Calculated properties

compound	space group	case	theory	remark	result	experiment
SiO2	Ibam	-3.6% biaxial strain in the (010) plane	non-SCC DFTB (tight binding)	-	volume 12.2 Å³ per atom	unstrained SiO2 (P3121): volume = 12.56 Å³/atom (diffraction)
Cd3STe2	#36	-	r2SCAN	-	energy of formation -0.64 eV per atom	-
CaHfTiPt2	I-4m2	-	HSE06	-	volume 21.4 Å³ per atom	-
In4AlGaP2As4	#8	+1.5% (001) biaxial strain	r2SCAN	-	calculated band gap 0.41 eV	-
Ti2Pt2S3Se5	#6	+1.5% [001] uniaxial strain	rVV10	-	volume 21.7 Å³ per atom	-
CsRbCu4V2S8	#6	-	PET-OMAD-S+D3(BJ) (machine-learned potential)	-	shear modulus (Hill average) 11.49 GPa; Young's modulus (Hill average) 30.79 GPa; highest zone-centre vibration of the computed cell 492.2 cm⁻¹; energy of mixing from RbCu2VS4 and CsCu2VS4 in the Ama2 structure 1.172 meV/atom; Poisson's ratio (Hill average) 0.339; longitudinal speed of sound in a polycrystal 3.372 km/s	-
In2Sb2TeSe5	#6	-	PET-MAD-S 1.6 (machine-learned potential)	doubtful: it includes the strain energy of another functional's geometry	energy of mixing from InSbTe3 and InSbSe3 in the R3m structure 20.47 meV/atom	-
Al2SeS	R3m	-	GAM	doubtful: it includes the strain energy of another functional's geometry	energy of formation -0.13 eV per atom	-
Ti2IrAl3	#166	-	HSE06	-	energy of formation -0.70 eV per atom	-
PtTi2S3Se3	#156	-	LDA	doubtful: it includes the strain energy of another functional's geometry	energy of formation -1.00 eV per atom	-
Li2Ba2SbAs	#187	-	r2SCAN	-	hole mass (harmonic mean over directions) 0.311 m_e	-
Hf3Nb5Ru4	I4/mmm	-2% uniaxial strain along [001]	r2SCAN	-	volume 17.2 Å³ per atom	-
HfZrSi2O8	#82	-1.2% (001) biaxial strain	PET-OMat-S (machine-learned potential)	-	mean lattice thermal conductivity at 300 K 11.82 W/(m K); lattice thermal conductivity across the c axis at 300 K 14.35 W/(m K); lattice thermal conductivity along the c axis at 300 K 6.744 W/(m K); mean lattice thermal conductivity at 300 K with a single isotope of each element 11.94 W/(m K)	-
SrTaF7	P21/m	-	PBEsol	-	volume 13.1 Å³ per atom	-
W3Ga	#223	-	PET-OMAD-S (machine-learned potential)	-	energy of formation 0.08 eV per atom	-
beryllia	#87	+4.5% (001) biaxial strain, out-of-plane dimension fixed	HSE06	-	calculated band gap 7.65 eV	unstrained BeO (wurtzite, P63mc): band gap = 10.6 eV